First-principles data

According to PBE, Ca2 Nb1 O6 Ti1 (P4/mmm) has a mean atomic volume of 12.4 Å^3/atom. According to PBE+U, Ca4Fe6O13 (Fmm2) has a mean atomic volume of 16.7 Å^3/atom. According to PBE, niobium(V) oxide (Cmmm) has a mean atomic volume of 14.0 Å^3/atom. Experiment gives Nb2O5 (C2/c) a volume of 11.91 Å³/atom (diffraction). According to PBEsol, Ge6 O1 (P-31m) has a mean atomic volume of 17.0 Å^3/atom. According to PBE+U, B4 Ga1 Gd1 (Cmmm) has a mean atomic volume of 10.8 Å^3/atom. According to LDA, wurtzite aluminum antimonide (P63mc) (biaxially strained by +1.5% in the (0001) plane) has a mean atomic volume of 29.4 Å^3/atom. Experimentally, unstrained AlSb (F-43m) has a volume of 28.86 Å³/atom (diffraction). At the PET-MAD-S 1.6 (machine-learned potential) level, h-scandium nitride (P63/mmc) shows a mean atomic volume of 13.3 Å^3/atom. Experiment gives ScN (Fm-3m) a volume of 11.46 Å³/atom (diffraction). At the LAK level, H1 O3 Ta1 (R-3c) shows a mean atomic volume of 9.1 Å^3/atom. At the PBE level, defect chalcopyrite zinc thiogallate shows a mean atomic volume of 21.9 Å^3/atom. At the PET-OMat-S (machine-learned potential) level, B20 manganese monosilicide (P213) (biaxially strained by -0.5% in the (001) plane) shows a mean atomic volume of 11.5 Å^3/atom. In experiments on unstrained MnSi (P213), the volume is 11.84 Å³/atom (diffraction). According to PET-OMat-S+D3(BJ) (machine-learned potential), CdI2-type magnesium bromide (biaxially strained by +1% in the (0001) plane) has a mean atomic volume of 26.7 Å^3/atom. At the Stillinger-Weber (force field) level, ordered CdS0.2Se0.8 (R3m) shows a mean atomic volume of 27.1 Å^3/atom. At the LDA level, TaWMo2Se8 (Pmm2) shows a mean atomic volume of 19.7 Å^3/atom. At the LDA level, Ti3NiSi4 (Pm) (+1.5% uniaxial strain along [001]) shows a mean atomic volume of 13.5 Å^3/atom. At the PBE level, K1 La1 O6 Ti2 (P4/mmm) (biaxially strained by -1.6% in the (001) plane) shows a mean atomic volume of 12.0 Å^3/atom. At the PBEsol level, Al2 Ga1 In5 Se8 (C2) shows a mean atomic volume of 25.3 Å^3/atom.